Calculated properties

| crystal | symmetry | method | result | measured |
|---|---|---|---|---|
| AgCu4Al5 | Cm | PBEsol | electronic density of states near the Fermi level (within about 0.4 eV) 0.203 states/eV per atom | - |
| orthorhombic GeSe | - | rev-vdW-DF2 | cell volume per atom 23.4 Å^3/atom | volume = 22.91 Å³/atom (diffraction) |